Within GW (G0W0@PBE), Al3P2As [P3m1, #156] (uniaxially strained by -0.75% along [0001]) is found to have a calculated energy band gap of 1.98 eV.
BaCdSbF [P4/nmm, #129] was studied in GGA-PBEsol, where its calculated energy band gap equals 0.33 eV.
BaCaTi2O6 [Pmm2, #25] was studied in GGA-PBE, where its calculated energy band gap equals 2.05 eV.
Na2Ca6BiSbO12 [R-3, #148] was studied in PBE+D3, where its calculated energy band gap equals 1.95 eV.
Pt3IrGe2Si2 [Pm] (+1.5% biaxial strain in the (010) plane) was studied in GGA-PBEsol, where its calculated energy band gap equals 0.00 eV.
Within HSE06@PBE, InGaSe2 [P-6m2, #187] is found to have a calculated energy band gap of 1.06 eV.
Within LDA, 1T-TiTe2 [P-3m1] (+2% biaxial strain in the (0001) plane) is found to have a calculated energy band gap of 0.00 eV. Measurements on unstrained TiTe2 (P-3m1) find a band gap of 0 eV (metallic, no gap).
InAl3P2As2 [Pmm2, #25] (uniaxially strained by -0.8% along [100]) was studied in GLLB-SC, where its calculated energy band gap equals 2.01 eV.
Al2PBi [R-3m] (+2.4% biaxial strain in the (0001) plane) was studied in GGA-PBE, where its calculated energy band gap equals 0.00 eV.
Within r²SCAN, YNi2Ge2 [I4/mmm, #139] is found to have a calculated energy band gap of 0.00 eV.
KNbO3 (potassium niobium oxide) [P4mm, #99] was studied in HSE06, where its calculated energy band gap equals 2.75 eV.
Within HSE06, YSc4N5 [I4/m, #87] (-2% (110) biaxial strain) is found to have a calculated energy band gap of 0.81 eV.
Within PBE+D3(BJ), InBPSb [R3m, #160] (pressurized to 3 GPa) is found to have a calculated energy band gap of 0.42 eV.
Within WC, Ge3SiO8 [P2, #3] (-0.75% (100) biaxial strain) is found to have a calculated energy band gap of 2.53 eV.
InAlO3 [R3c, #161] (uniaxially strained by -0.75% along [1-100]) was studied in HSE06@PBE, where its calculated energy band gap equals 4.05 eV.
Within rev-vdW-DF2, In2TeSe [P-6m2, #187] (+4.5% (0001) biaxial strain, out-of-plane dimension fixed) is found to have a calculated energy band gap of 0.00 eV.
A sheet of Al2NCl (+3% biaxial strain in its plane) was studied in GLLB-SC, where its calculated energy band gap equals 4.51 eV.
Nb2O5 [Cm] was studied in HSE06@PBE, where its calculated energy band gap equals 4.54 eV. Experimentally, Nb2O5 (phase not stated) has a band gap of 3.4 eV (n-type).
MnSe2 [Pnma] was studied in LAK, where its calculated energy band gap equals 0.00 eV.
Hf2TiNiSi8 [Pm] (+3% biaxial strain in the (001) plane) was studied in GGA-PBE, where its calculated energy band gap equals 0.00 eV.
SrAl2PbO6 [R32, #155] was studied in PBE0, where its calculated energy band gap equals 1.57 eV.
R-phase BFO (+1% (0001) biaxial strain) was studied in LDA, where its calculated energy band gap equals 1.12 eV.
Within PBE+D3(BJ), AlB7N8 [Cm] (at 4 GPa) is found to have a calculated energy band gap of 1.41 eV.
Within PBE+D3(BJ), monoclinic potassium hexachlorostannate(IV) is found to have a calculated energy band gap of 2.83 eV.
Within HSE06@PBE, Li6S2HI [C2] (-3% biaxial strain in the (001) plane) is found to have a calculated energy band gap of 3.99 eV.
Within WC, LuSc2N3 [Immm, #71] (uniaxially strained by +0.8% along [001]) is found to have a calculated energy band gap of 0.00 eV.
Within PBE+D3(BJ), In2GaAl2P5 [Cm, #8] is found to have a calculated energy band gap of 1.60 eV.
Within GGA-PBE, ScInN2 [I41/amd, #141] is found to have a calculated energy band gap of 1.56 eV.
Within LDA, Cu4TiS4 [I-42m] (-1.5% biaxial strain in the (001) plane) is found to have a calculated energy band gap of 1.42 eV.
LaYSc2O6 [P-3m1] (+2% biaxial strain in the (10-10) plane) was studied in GGA-PBE, where its calculated energy band gap equals 3.17 eV.
Within HSE06@PBE, PtPdSe4 [P21/c, #14] (uniaxially strained by +0.8% along [001]) is found to have a calculated energy band gap of 0.67 eV.
ZrHfO4 [P4/mmm] (on the lattice of ZrTiO4) was studied in HSEsol, where its calculated energy band gap equals 5.03 eV.